At the DFT-PBEsol level, BaCa2Ti3O9 (Cmmm) (on the lattice of BaSr2Ti3O9) shows a theoretical min. direct gap of 1.987 eV.
According to HSE06@PBE, a 2D sheet of ordered InCl$_{0.5}$Br$_{0.5}$ (strained +3% along both in-plane axes) has a theoretical min. direct gap of 3.135 eV.
According to DFT-PBE, Cs2TiGe3O9 (P63/m) (-0.75% biaxial strain in the (0001) plane) has a theoretical min. direct gap of 3.093 eV.
At the DFT (LDA) level, a 2D sheet of TiPtSe$_2$Te$_2$ (uniaxially strained by +4% along a shortest lattice vector) (remark: doubtful: the gap is so narrow that the bands may be crossed or inverted) shows a theoretical min. direct gap of 0.150 eV.
At the HSE06@PBE level, Cs$_2$NaI$_3$ (P-3m1) shows a theoretical min. direct gap of 4.589 eV.
According to LAK, ordered In$_{0.75}$Al$_{0.25}$As (Pm) has a theoretical min. direct gap of 0.729 eV.
According to DFT-PBEsol, ordered W$_{0.5}$Mo$_{0.5}$O$_3$ (P4mm) (-2% (001) biaxial strain) (remark: doubtful: the gap is so narrow that the bands may be crossed or inverted) has a theoretical min. direct gap of 0.123 eV.
According to hybrid DFT (HSE06), MnPS$_3$ (C2/m) (+2.4% (001) biaxial strain) has a theoretical min. direct gap of 2.922 eV and a maximum atom-resolved spin moment of 4.469 μ_B. In experiments on unstrained MnPS3 (C2/m), the ordered moment is 4.43 μB (for Mn, by neutron diffraction). In experiments on unstrained MnPS3 (monoclinic, C2/m), the optical gap is 3.0 eV.
According to DFT (LDA), MgTlH$_3$ (Pm-3m) (+2% (110) biaxial strain) has a theoretical min. direct gap of 2.690 eV.
According to DFT-PBE, In2PAs (P-4m2) (at 1 GPa) (remark: doubtful: the gap is so narrow that the bands may be crossed or inverted) has a theoretical min. direct gap of 0.046 eV.
According to PBE0, Ga$_8$Te$_2$Se$_3$S$_3$ (P3m1) has a theoretical min. direct gap of 1.699 eV.
According to PBE+D3(BJ), ordered InSe$_{0.5}$S$_{0.5}$ (P-6m2) has a theoretical min. direct gap of 0.442 eV.